First-principles data

At the r2SCAN meta-GGA level, LiGdHfO4 [Pbcm] shows a total magnetic moment per atom of 0.00 Bohr magnetons per atom.
According to r2SCAN meta-GGA, YbPaO3 [Pnma, No. 62] has a compression modulus of 135 GPa.
At the r2SCAN meta-GGA level, Al3C2N [P63/mmc, No. 194] shows a theoretical direct gap Eg^dir of 1.99 eV.
At the r2SCAN meta-GGA level, CaGa5Si3 [C2/m, No. 12] shows a total magnetic moment per atom of 0.00 Bohr magnetons per atom.
According to r2SCAN meta-GGA, Co3SnSi [P4/nmm, No. 129] has a formation energy from the elements of -0.13 eV/atom.
At the r2SCAN+U level, Fe3Sc2GaO9 [P-3c1, No. 165] shows a total magnetic moment per atom of 0.00 Bohr magnetons per atom.
According to PET-MAD, harmonic, on a structure that the potential relaxed and DFT didn't, ScSi3N5 [P21/m, No. 11] has a lowest zone-center optical phonon frequency (MLIP, imaginary shown as negative) of 126 cm-1, a highest Γ-point phonon frequency without LO-TO splitting (machine-learning potential) of 1059 cm-1, a lowest cell-doubling zone-boundary phonon frequency (MLIP, imaginary modes shown as negative) of 64 cm-1, a frequency of the most unstable phonon mode with a machine-learned interatomic potential (negative, or 0 if all modes are stable) of 0 cm-1, a MLIP maximum phonon frequency of 1078 cm-1 and a ⟨ωph⟩ (ML potential) of 555 cm-1.
At the r2SCAN+rVV10 level, LaGeNbSe5 [P1, No. 1] shows a crystallographic density Dx of 5.50 g cm⁻³, an energy relative to competing phases of 67 meV atom⁻¹, an E_coh per atom of 4.72 eV/atom and a density of states at the Fermi level of 0.13 per eV per atom.
At the r2SCAN meta-GGA level, Ti6IrCu [C2/m, No. 12] shows a crystallographic density Dx of 7.14 g cm⁻³, an energy relative to competing phases of 45 meV atom⁻¹, an E_coh per atom of 5.20 eV/atom and a density of states at the Fermi level of 0.88 per eV per atom.
At the r2SCAN meta-GGA level, VMoCoAgZnSi [P1, No. 1] (remark: the magnetic order is undecided) shows a largest local moment of 0.81 μB, a magnetic polarization J of 0.00 T, an abs((N_↑ − N_↓)/(N_↑ + N_↓)) at EF of 0.00 % and an energy advantage of parallel spin alignment over the best alternative arrangement of -1 meV per magnetic atom.
According to r2SCAN+rVV10, AuIr4Te10 [C2/m, No. 12] (no spin) has a crystallographic density Dx of 9.99 g cm⁻³, an E_coh per atom of 4.25 eV/atom and a density of states at the Fermi level of 0.181 per eV per atom.
At the r2SCAN meta-GGA level, SrZnTe2 [Cc, No. 9] shows a crystallographic density Dx of 5.10 g cm⁻³, an energy relative to competing phases of 38 meV atom⁻¹ and an E_coh per atom of 3.22 eV/atom.
At the HSE06 with spin-orbit coupling level, antiperovskite Sr3PbO [Pm-3m] shows a theoretical band gap Eg of 0.00 eV.
According to r2SCAN meta-GGA, YNiSi [P-6m2, No. 187] has a crystallographic density Dx of 5.35 g cm⁻³, an energy relative to competing phases of 27 meV atom⁻¹, an E_coh per atom of 5.29 eV/atom and a density of states at the Fermi level of 0.87 per eV per atom.
As measured, ZrO2 (Pca21) has a volume of 11.28 Å³/atom (diffraction). According to DFT (PBEsol), polar orthorhombic ZrO2 has a volume of 11.2 Å^3/atom.
According to HSE06 fit to orders, Monte Carlo, GdIBr [R3m, No. 160] (transition: Curie) has a Curie temperature TC from exchange parameters fitted to HSE06 energies of magnetic configurations of 357 K.